First-principles data

Crystal & Space group & System & lab value & Functional & Total magnetic moment per atom [μ_B/atom] \\
\hline
GaCrP & P-62m, No. 189 & +1.6% strain along the [1-100] axis, no transverse cell relaxation & - & DFT (PBEsol) & 0.17 \\
NbMo2ReS8 & P3m1, No. 156 & (0001) plane strained biaxially by -1.5% & - & DFT-LDA & 0.00 \\
SrFe2TiO6 & R3, No. 146 & - & - & HSE06 hybrid DFT & 0.00 \\
NaNdS2 & R-3m & +0.5% biaxial strain in the (0001) plane & - & DFT (PBE) & 0.75 \\
LiCuVO4 (lithium copper vanadate) & Imma, No. 74 & (010) plane strained biaxially by -1.5% & unstrained LiCuVO4 (Imma): saturation moment per atom = 0.1643 μB (single crystal, in a saturating field, along c, 1.3 K, pulsed-field magnetisation) & DFT (PBEsol) & 0.14 \\
FeF3 & Pm-3m & +0.8% biaxial strain in the (001) plane & - & DFT-LDA & 1.23 \\
Li2NbOsO6 & R3, No. 146 & (0001) plane strained biaxially by -0.8% & - & DFT (PBEsol) & 0.10 \\
NiFe & R-3m, No. 166 & - & Fe0.5Ni0.5 (alloy, Fm-3m): saturation moment per atom = 1.56 μB (single crystal, 300 K, disordered, volume magnetization) & DFT (PBEsol) & 0.00 \\
ZrVN2 & P4/mmm, No. 123 & - & - & MS2 & 0.52 \\
SnReSe4 & P3m1 & at 2 GPa & - & r2SCAN+rVV10 & 0.36 \\
CoNiO4 & - & isolated sheet & - & DFT (PBEsol) & 0.17 \\
FePt2Ni9 & P4/mmm, No. 123 & (110) plane strained biaxially by +2% & - & DFT (PBEsol) & 0.76 \\